| crystal | space group | case | functional | remark | result | observed |
|---|---|---|---|---|---|---|
| RbKSc2S4 | P-6m2 | neutral S vacancy (site 2 of 2), 32-atom cell | PBE0 | doubtful: the moment doesn't fit the electron count, so bands are partly filled on this k-mesh | calculated largest eigenvalue gap in the neighborhood of the Fermi level 1.368 eV; calculated energy gap between occupied and unoccupied states 0.000 eV; net spin magnetic moment per cell 1.5 μB; largest atomic spin magnetic moment 0.123 μB | - |
| PrC3O6H3 | R3m | - | HSE12s | doubtful | calculated largest eigenvalue gap in the neighborhood of the Fermi level 6.118 eV | - |
| juangodoyite Na2CuC2O6 | P21/c | Pb substituting for Na, 1 in 8 | DSH | doubtful | calculated largest eigenvalue gap in the neighborhood of the Fermi level 4.345 eV | - |
| Mg2CdZnSe4 | P3m1 | neutral O interstitial, 32-atom cell | LDA | - | calculated largest eigenvalue gap in the neighborhood of the Fermi level 1.292 eV; calculated energy gap between occupied and unoccupied states 1.292 eV | - |
| Al3 As1 P2 | P-4m2 | neutral missing Al atom (VAl) (site 1 of 4), 48 atoms per supercell | HSE06 | - | calculated largest eigenvalue gap in the neighborhood of the Fermi level 1.111 eV; calculated energy gap between occupied and unoccupied states 0.000 eV | - |
| cesium lead iodide (CsPbI3) | Cmcm | neutral missing Pb atom (VPb), 30 atoms per supercell | r²SCAN | doubtful: the moment doesn't fit the electron count, so bands are partly filled on this k-mesh | calculated largest eigenvalue gap in the neighborhood of the Fermi level 2.542 eV; calculated energy gap between occupied and unoccupied states 0.000 eV | - |
| Mg1 O2 Sn1 | Aem2 | neutral missing Mg atom (VMg), 32 atoms per supercell | rev-vdW-DF2 | - | calculated largest eigenvalue gap in the neighborhood of the Fermi level 1.231 eV; calculated energy gap between occupied and unoccupied states 0.000 eV | - |
| Bi2 Ge3 O9 | P63/m | substitutional As on the Bi site (AsBi), sublattice concentration 1/4 | r²SCAN+D3(BJ)-ATM | - | calculated largest eigenvalue gap in the neighborhood of the Fermi level 3.916 eV; calculated energy gap between occupied and unoccupied states 3.916 eV | - |
| ordered Cd0.5Zn0.5I2 | P-4m2 | neutral missing Zn atom (VZn), 24 atoms per supercell | LDA | - | calculated largest eigenvalue gap in the neighborhood of the Fermi level 1.297 eV; calculated energy gap between occupied and unoccupied states 0.499 eV | - |
| SrPbCdO2Cl2 | Cm | I substituting for Cl (next to 2 Cd and 2 Sr), 1 in 8 | HISS | - | calculated largest eigenvalue gap in the neighborhood of the Fermi level 4.446 eV; calculated energy gap between occupied and unoccupied states 4.446 eV | - |
| Pb2 S1 Sn1 Te2 | P-3m1 | substitutional P on the S site (PS), sublattice concentration 1/4 | HSE06 | - | calculated largest eigenvalue gap in the neighborhood of the Fermi level 0.248 eV; calculated energy gap between occupied and unoccupied states 0.000 eV | - |
| α-quartz silica | - | substitutional Ge on the O site (GeO), sublattice concentration 1/18 | revPBE0 | doubtful | calculated largest eigenvalue gap in the neighborhood of the Fermi level 2.905 eV | undoped SiO2 (hexagonal, P3121): band gap 8.9 eV (direct) |
| LiAcSbH | P3m1 | neutral Ac vacancy, 32-atom cell | DD-r²SCANH | - | calculated largest eigenvalue gap in the neighborhood of the Fermi level 1.638 eV; calculated energy gap between occupied and unoccupied states 0.000 eV | - |
| Ca5 O6 Zn1 | C2/m | - | DD-PBE0 | - | calculated largest eigenvalue gap in the neighborhood of the Fermi level 6.030 eV; calculated energy gap between occupied and unoccupied states 6.030 eV | - |
| chalcopyrite zinc tin arsenide | - | - | HSE12 | - | calculated largest eigenvalue gap in the neighborhood of the Fermi level 1.040 eV; calculated energy gap between occupied and unoccupied states 1.040 eV | band gap 0.7 eV |
| Mo4 S1 Se4 Te3 | Cm | - | GW (G₀W₀@r²SCAN) | - | calculated largest eigenvalue gap in the neighborhood of the Fermi level 0.904 eV; calculated energy gap between occupied and unoccupied states 0.904 eV | - |
| Cu1 Mg1 O4 Pd1 | Imma | substitutional Au on the Cu site (AuCu), sublattice concentration 1/4 | r²SCAN | doubtful: the moment doesn't fit the electron count, so bands are partly filled on this k-mesh | calculated largest eigenvalue gap in the neighborhood of the Fermi level 0.361 eV; calculated energy gap between occupied and unoccupied states 0.000 eV | - |
| Br1 H1 Pb1 Se1 | C2/m | neutral Se-on-Pb antisite (SePb), 24 atoms per supercell | HSE06 | - | calculated largest eigenvalue gap in the neighborhood of the Fermi level 2.308 eV; calculated energy gap between occupied and unoccupied states 2.308 eV | - |
| HfSeH2 | R3m | Sb substituting for Se, 1 in 16 | HISS | - | calculated largest eigenvalue gap in the neighborhood of the Fermi level 1.260 eV; calculated energy gap between occupied and unoccupied states 0.000 eV | - |
| Ag1 Al1 S1 Se1 | I212121 | substitutional Mg on the Al site (MgAl), sublattice concentration 1/8 | HISS | - | calculated largest eigenvalue gap in the neighborhood of the Fermi level 2.726 eV; calculated energy gap between occupied and unoccupied states 0.000 eV; largest atomic spin magnetic moment 0.142 μB | - |
| H1 In1 S1 | P-1 | - | GW (G₀W₀@HSE06) | - | calculated largest eigenvalue gap in the neighborhood of the Fermi level 2.873 eV; calculated energy gap between occupied and unoccupied states 2.873 eV | - |
| Cu1 Na1 S3 Zr1 | Cmcm | substitutional Mn on the Cu site (MnCu), sublattice concentration 1/6 | LDA | doubtful: the moment doesn't fit the electron count, so bands are partly filled on this k-mesh | calculated largest eigenvalue gap in the neighborhood of the Fermi level 0.309 eV; calculated energy gap between occupied and unoccupied states 0.000 eV | undoped Cu1 Na1 S3 Zr1 (Cmcm): band gap 1.4 eV (powder, diffuse reflectance) |
| Al3 Ga5 S4 Se4 | P3m1 | neutral Al-on-Ga antisite (AlGa) (site 2 of 5), 48 atoms per supercell | PBE0 | - | calculated largest eigenvalue gap in the neighborhood of the Fermi level 2.274 eV; calculated energy gap between occupied and unoccupied states 2.274 eV | - |
| CuBS2 | I-42d | Se substituting for B, 1 in 10 | DD-RSH-CAM | doubtful | calculated largest eigenvalue gap in the neighborhood of the Fermi level 0.945 eV | CuBS2 (I-42d): optical gap 3.61 eV (at an unstated temperature, by diffuse reflectance, on a powder) |
| hexagonal gallium phosphide | - | substitutional Co on the Ga site (CoGa), sublattice concentration 1/18 | RS-DDH | doubtful | calculated largest eigenvalue gap in the neighborhood of the Fermi level 0.723 eV | GaP (wurtzite, P63mc): band gap 2.13 eV (nanostructure, 4 K) |
| skippenite (Bi2Se2Te) | - | Al-on-Bi substitution, 1 in every 14 substituted | optB86b-vdW | - | calculated largest eigenvalue gap in the neighborhood of the Fermi level 0.853 eV; calculated energy gap between occupied and unoccupied states 0.853 eV | undoped Bi2Se2Te (alloy, R-3m): band gap 0.25 eV (ARPES at 10-80 K) |
| W3MoSe3Te5 | P3m1 | Nb substituting for W (next to 6 Se), 1 in 9 | HSE06 | - | calculated largest eigenvalue gap in the neighborhood of the Fermi level 0.563 eV; calculated energy gap between occupied and unoccupied states 0.000 eV | - |
| Cd3 Se1 Te5 Zn3 | P3m1 | - | HSE06@PBE | - | calculated largest eigenvalue gap in the neighborhood of the Fermi level 0.989 eV; calculated energy gap between occupied and unoccupied states 0.989 eV | - |
| Au1 Na1 Pb1 Se2 | P-1 | neutral Au self-interstitial (Au(i)), 30 atoms per supercell | HSE06 | - | calculated largest eigenvalue gap in the neighborhood of the Fermi level 1.234 eV; calculated energy gap between occupied and unoccupied states 0.000 eV | - |
| gadolinium titanate (Gd2Ti2O7) | Fd-3m | - | SCAN0 | - | calculated largest eigenvalue gap in the neighborhood of the Fermi level 5.532 eV; calculated energy gap between occupied and unoccupied states 5.532 eV; largest atomic spin magnetic moment 6.860 μB | band gap 3.5 eV (cubic pyrochlore), ordered moment 1.9 μB (pyrochlore, for Gd, 0.25 K, less ordered Gd sublattice (1/4 of sites), 4-k model, neutron diffraction) |
| calcium metagermanate perovskite | Pnma | substitutional Zn on the Ge site (ZnGe), sublattice concentration 1/8 | HSE06 | - | calculated largest eigenvalue gap in the neighborhood of the Fermi level 3.361 eV; calculated energy gap between occupied and unoccupied states 0.440 eV; net spin magnetic moment per cell 2 μB; largest atomic spin magnetic moment 0.229 μB | - |
| C2 K2 Mg1 O6 | R-3m | substitutional B on the C site (BC), sublattice concentration 1/8 | HSE06 | - | calculated largest eigenvalue gap in the neighborhood of the Fermi level 5.048 eV; calculated energy gap between occupied and unoccupied states 1.279 eV; net spin magnetic moment per cell 1 μB; largest atomic spin magnetic moment 0.246 μB | - |